Crystal & Symmetry & System & Method & Result & expt. \\
\hline
Ba3GaO5 & I4/mcm & - & DFT-r2SCAN & mass per unit volume 6.02 g/cm^3; decomposition energy ΔE$_d$ (compound minus competing phases) 57 meV atom⁻¹; cohesive energy (E$_{coh}$) 5.09 eV per atom; DOS at E$_F$ 0.58 per eV per atom & - \\
alpha-Y2Si2O7 & P-1 & - & DFT-r2SCAN & bulk modulus B$_0$ 137 GPa & Y2Si2O7 (γ, P21/c): bulk modulus 112 GPa (ceramic) \\
Ba$_2$PbInO$_6$ & C2/m, monoclinic & - & r²SCAN+rVV10 & mass per unit volume 7.57 g/cm^3; decomposition energy ΔE$_d$ (compound minus competing phases) 71 meV atom⁻¹; cohesive energy (E$_{coh}$) 4.76 eV per atom; DOS at E$_F$ 0.48 per eV per atom & - \\
Sn3Ge & P-4m2 & - & DFT-r2SCAN & ΔH$_f$ 0.04 eV per atom & - \\
pyrite-type SnO2 & Pa-3 & - & DFT-HSE06 & computed minimum direct energy gap 2.79 eV; mass per unit volume 7.61 g/cm^3; decomposition energy ΔE$_d$ (compound minus competing phases) 115 meV atom⁻¹ & SnO2 (P42/mnm): band gap 3.6 eV (300 K, optical); SnO2 (tetragonal, P42/mnm): density 7 g/cm³ \\
Sc2SiBSe & P63/mmc & spin-orbit: if heavy & DFT-r2SCAN & ρ(300 K) for 8 nm × 8 nm wire (r2SCAN, SOC-corrected where applicable) 27.5 micro-ohm cm & - \\
AuSi$_3$C$_4$As & P3m1, trigonal & - & DFT-r2SCAN & cell volume per atom 11.9 Å3/atom & - \\
ScTi2B4C & P63/mmc & (10-13) surface & DFT-r2SCAN & γ$_{surf}$ 3.09 J/m^2 & - \\
Ba$_2$SnSbO$_6$ & P4/mmm, tetragonal & - & r²SCAN+rVV10 & ΔH$_f$ -2.40 eV per atom & - \\
Zn$_4$In$_{15}$GaO$_4$N$_{16}$ & P1, triclinic & - & r²SCAN+rVV10 with the gap of HSE06, with independent particles & optical constant k of the film at 193 nm 1.19; real part of the film's complex refractive index at 193 nm 2.22 & - \\
CuGaGeTe$_4$ & I$\bar{4}$, tetragonal & - & DFT-HSE06 & computed E$_g$ 0.99 eV & - \\
Nd$_2$BiO$_2$ & P$\bar{3}$m1, trigonal & - & r²SCAN+rVV10 & bulk modulus B$_0$ 94 GPa & - \\